Simulation summary

Q: What does DFT (PBEsol) give for PdY4O7 [C2/m, No. 12]?
A: The mean atomic volume is 13.0 A^3/atom.

Q: What does DFT (PBEsol) give for Al2Fe3Ti [P4/mmm, No. 123] ((001) biaxial strain, ε = -2.4%)?
A: The DOS within ~0.2 eV of E_F is 0.959 states/eV per atom, the DOS spin polarization near E_F is -50.19 %, the largest atomic spin magnetic moment is 0.933 μB, the MAE (positive for easy axis) is 0.002 meV/atom, the MAE density (easy axis if positive) is 0.024 MJ/m³ and the orbital magnetic moment of the most magnetic element is 0.026 μB.

Task: estimate the r2SCAN meta-GGA result for HfPbN2O8 [P-3, No. 147] (remark: doubtful).
Answer: effective mass of electrons 4.05 mₑ

Task: estimate the DFT-LDA result for C4H7BrINTe2 [Cc, No. 9] (remark: doubtful: the result may owe much to the strain of another method's geometry).
Answer: effective mass of electrons 3.66 mₑ

Task: estimate the MS2 result for Ni2PdSi6 [I4/mmm, No. 139] (remark: doubtful: it includes the strain energy of another functional's geometry).
Answer: ΔH_f -0.13 eV per atom

Q: What does r2SCAN meta-GGA give for PbSnCaSrTe4 [P2/m, No. 10] (under uniaxial strain of +3% in the [010] direction)?
A: The effective mass of electrons is 0.23 mₑ.

Q: What does HSE06 hybrid DFT give for TiCu2Zn [P4/mmm] (on the lattice of MnCu2Zn)?
A: The DOS within ~0.4 eV of E_F is 0.567 states/eV per atom.

Q: What does vdW-DF2 give for CuPtCo4 [P-6, No. 174]?
A: The DOS within ~0.2 eV of E_F is 0.948 states/eV per atom, the DOS spin polarization near E_F is -69.18 %, the largest atomic spin magnetic moment is 1.637 μB, the MAE (positive for easy axis) is -0.026 meV/atom, the MAE density (easy axis if positive) is -0.364 MJ/m³ and the orbital magnetic moment of the most magnetic element is 0.067 μB.

Task: estimate the MACE-MPA-0 (machine-learned potential) result for Zr4PtCu [I422].
Answer: elastic constant C44 29.17 GPa, Poisson's ratio (Hill) 0.413, aggregate compressional wave velocity V_P 4.165 km/s, transverse acoustic velocity v_T in polycrystalline form 1.604 km/s and Debye temperature from elastic wave velocities 199.3 K

Task: estimate the DFT-LDA result for (benzene)tricarbonylchromium (C9H6CrO3) [P2_1/m, No. 11] (external pressure of 3 GPa).
Answer: mean atomic volume 8.8 A^3/atom
In the lab, C9H6CrO3 (P21/m) at ambient pressure shows a volume of 11.10 Å³/atom (100 K, diffraction).

Task: estimate the r2SCAN meta-GGA result for PbCu2Se2Te [Imm2, No. 44] (with the lattice vectors of Cu2GeSe2Te).
Answer: average nearest-neighbor distance 2.403 Å and average distance from the Pb site to its 4 nearest neighbors 2.762 Å

Q: What does PET-MAD-S 1.6 (machine-learned potential) give for tiemannite (mercuric selenide)?
A: The modulus of rigidity (Hill average) is 12.62 GPa, the Young's modulus (Voigt–Reuss–Hill average) is 34.69 GPa, the elastic constant C11 is 54.32 GPa, the elastic constant C12 is 41.78 GPa, the elastic constant C44 is 20.10 GPa and the Poisson's ratio (Hill) is 0.374.
Experimentally, it has a shear modulus of 14.8 GPa (isotropic average of measured elastic constants), a C11 of 69 GPa (0 K, 10 MHz ultrasonic pulse-echo), a C12 of 43.07 GPa (300 K, 10 MHz ultrasonic pulse-echo), a C44 of 22.01 GPa (300 K, 10 MHz ultrasonic pulse-echo) and a Poisson's ratio of 0.361 (isotropic average of measured elastic constants).